PET-OMat-S (machine-learned potential) gives Al4Sb3As in P-43m an average volume per atom of 28 Å³/atom.

rev-vdW-DF2 gives h-BN in #194 (under uniaxial strain of -1.6% in the [1-100] direction) an average volume per atom of 9 Å³/atom. Measurements on unstrained BN (P63/mmc) find a volume of 9.04 Å³/atom (diffraction).

GFN1-xTB (tight binding) gives Mo3 Re1 S4 Se4 in #156 (remark: doubtful: it relaxed to a cell whose proportions differ from the given one's by over 8%) an average volume per atom of 19 Å³/atom.

r2SCAN predicts that Al1 O3 Sc1 in #156 (at p = 4.5 GPa) has an average volume per atom of 11 Å³/atom. Experiment gives Al1 O3 Sc1 (Pnma) at ambient pressure a volume of 9.30 Å³/atom (293 K, diffraction).

PET-OMat-S (machine-learned potential) predicts that L12 MnPd3 has an average volume per atom of 15 Å³/atom. Experimentally, MnPd3 (I4/mmm) has a volume of 14.83 Å³/atom (diffraction).

PBEsol gives Co5 Ir1 in #65 (under uniaxial strain of -2% in the [100] direction) an average volume per atom of 11 Å³/atom.

PBE+U predicts that Ba2 Fe4 O8 Y1 in #65 has an average volume per atom of 14 Å³/atom.

GFN1-xTB (tight binding) predicts that Ge7 Pb1 in #156 (at p = 2 GPa) has an average volume per atom of 25 Å³/atom.